Calculated properties

| crystal | symmetry | system | method | result | measured |
|---|---|---|---|---|---|
| CrB-type HfAl | - | - | r²SCAN-L | density of states N(E) averaged over approximately EF ± 0.2 eV 0.548 states/eV per atom; average vF 4.934 10⁵ m/s | - |
| CeSnO4 | P4/nmm | 2:2 superlattice | LDA | directionally averaged hole effective mass (harmonic mean) 1.285 m0 | - |
| delafossite CuGaO2 | - | - | MVS | computed band gap Eg 1.6 eV | band gap = 2.55 eV (powder, optical absorption) |
| Ba3Au2Zn2As4 | P-3m1 | - | BLYP | E_f -0.9 eV/atom | - |